Experimentally, LuVO4 (I41/amd) has a volume of 12.80 Å³/atom (298 K, diffraction). optB86b-vdW predicts that scheelite-type LuVO4 (I41/a) has a volume of 11.4 Å³/atom. TASK predicts that BiHgOSe (C2, #5) has a hole mass (harmonic mean over directions) of 0.902 m_e. r²SCAN predicts that RhBa4AsBrCl (P2/m, #10) (+2% uniaxial strain along [010]) (remark: doubtful) has a mean electronic relative permittivity of 6.385 and a long-wavelength refractive index (mean over directions) of 2.527. r²SCAN predicts that Au5Ti (Cmmm, #65) (remark: without LO-TO splitting) has a highest zone-center phonon of 203 cm-1. PBEsol predicts that yttrium monoxide (P63/mmc, #194) has a volume of 13.7 Å³/atom. r2SCAN+D3(BJ) predicts that W4Se3S3Te2 (P1, #1) has a density of 8.791 g/cm³, a mean distance to the nearest neighbour of 2.491 Å, a lattice constant a of 6.604 Å, a lattice constant b of 6.605 Å, a lattice constant c of 6.891 Å and a mean distance from S to its 3 nearest neighbours of 2.418 Å. rVV10 gives RhBiBr6 (C2, #5) a computed band gap of 1.00 eV. HSE06 predicts that Lu2MgO4 (Imma, #74) has a computed smallest direct gap of 5.240 eV, a shear modulus (Hill average) of 54.16 GPa, a Young's modulus (Hill average) of 144.3 GPa, a Poisson's ratio (Hill average) of 0.333, a longitudinal speed of sound in a polycrystal of 5.261 km/s and a transverse speed of sound in a polycrystal of 2.636 km/s.